Compound & Space group & Case & observed & Method & Volume [Å³/atom] \\
\hline
MnPd$_2$Pt & P4/mmm & - & - & HSE06 & 15.1 \\
CuAlF$_6$ & R$\bar{3}$ & - & - & PBEsol & 10.8 \\
GaIn$_2$BAs$_4$ & P3m1 & - & - & HSE06 & 23.3 \\
KLiZnSe$_2$ & I$\bar{4}$m2 & - & - & PET-OMAD-S (machine-learned potential) & 22.5 \\
MgZn4S4Te & R3m & - & - & r2SCAN+rVV10 & 21.6 \\
RuCu5 & R32 & - & - & r2SCAN+SOC & 12.0 \\
HgZnTe$_2$ & R3m & - & - & r²SCAN & 32.0 \\
beta-AgAlO$_2$ & - & - & volume 12.73 Å³/atom (diffraction) & optPBE-vdW & 13.2 \\
Ta$_4$W$_3$ & P6/mmm & - & - & r2SCAN+SOC & 17.7 \\
Rh2Ni3 & Immm & -1% biaxial strain in the (100) plane & - & r²SCAN & 11.9 \\
In$_3$GaP$_4$ & P3m1 & - & - & PBEsol & 24.1 \\
NiAu$_2$Zn & Pmmm & - & - & MACE-MPA-0 (machine-learned potential) & 15.2 \\
RbKZn$_2$P$_2$ & P$\bar{3}$m1 & - & - & PBEsol & 24.4 \\
TaCu$_2$In & Fm$\bar{3}$m & +3% isotropic strain within the (110) plane & - & PBEsol & 15.5 \\
PbCdSTe & Cm & - & - & PBEsol & 26.2 \\
Ca2SSe & R3m & - & - & r²SCAN & 25.0 \\
TiTa$_4$ & R$\bar{3}$m & -2.4% isotropic strain within the (0001) plane & - & EAM (force field) & 17.5 \\
Pb2InO3F & P4/nmm & - & - & vdW-DF3-opt1 & 15.9 \\
HfSnO$_4$ & I$\bar{4}$m2 & - & - & PBEsol & 13.9 \\
Ba$_2$SrCaCd & P4/mmm & - & - & r²SCAN & 55.7 \\
gamma′-TiNi$_3$ & - & - & TiNi3 (P63/mmc): volume 11.67 Å³/atom (diffraction) & HISS & 11.2 \\
Zn$_4$S$_3$Te & R3m & uniaxial [0001] strain of -1.5% & - & Stillinger-Weber (force field) & 22.0 \\
Mg$_3$Zn$_3$S$_2$Te$_4$ & P3m1 & - & - & r²SCAN & 27.6 \\
NaHClBr & Cm & +0.75% isotropic strain within the (100) plane & - & r²SCAN & 25.7 \\